Simulation summary

PBEsol predicts that MoNb₇C₄ (P3m1, No. 156) has a volume per atom of 13.6 Å3/atom.
HSE06 predicts that Au3Ag4 (Immm) has a density of states within about 0.2 eV of the Fermi energy of 0.205 states/eV per atom.
PBEsol predicts that Nb₂AlTiO₈ (C222, No. 21) (remark: doubtful: it relaxed to a cell whose proportions differ from the given one's by over 8%) has a bulk modulus B of 183 GPa.
Measurements on CuCa2O3 (Immm) find a volume of 12.56 Å³/atom (diffraction). LDA gives CuCa₂O₃ (Immm, No. 71) a volume per atom of 12.0 Å3/atom.
N12 predicts that Hf2RuAl3 (R-3m) has a ΔEf of -0.57 eV per atom.
HISS gives LaH2Br (R-3m) a calculated minimum direct band gap of 3.982 eV.
HSE12 gives GaLaSe₂ (P2₁/m, No. 11) a calculated minimum direct band gap of 2.358 eV.
PET-OMat-S (machine-learned potential) predicts that Mn3Sn2Al (Cmmm) (remark: not the ground state) has a volume per atom of 16.4 Å3/atom.
HSE03 gives Al₄PdSi (R3̄m, No. 166) a calculated band gap Eg of 0.00 eV.
r2SCAN predicts that AlSb (P4₂/mnm, No. 136) has a frequency of the lowest Γ-point optical mode (negative values denote imaginary frequencies) of 15.85 cm⁻¹.
r2SCAN+D3(BJ) predicts that Li₃NaH₄Se₄ (C2, No. 5) (remark: doubtful: it includes the strain energy of another functional's geometry) has a ΔEf of -0.73 eV per atom.
In experiments on Bi2Cs (Fd-3m), the band gap is 0 eV (a metal, no gap). PBEsol predicts that C15 Bi₂Cs has a calculated band gap Eg of 0.00 eV.
r2SCAN gives CdZn3Se4 (P-4m2) a volume per atom of 24.2 Å3/atom.
r2SCAN+SOC gives MgRh₂Ca₂ (Immm, No. 71) a ΔEf of -0.42 eV per atom.
SCAN+rVV10 gives ZnPt₄La (Cmmm, No. 65) a density of states within about 0.2 eV of the Fermi energy of 0.388 states/eV per atom.
r2SCAN+D3(BJ) predicts that GaSeI (P21/m) has a hole conductivity effective mass (directional harmonic mean) of 1.013 m_0.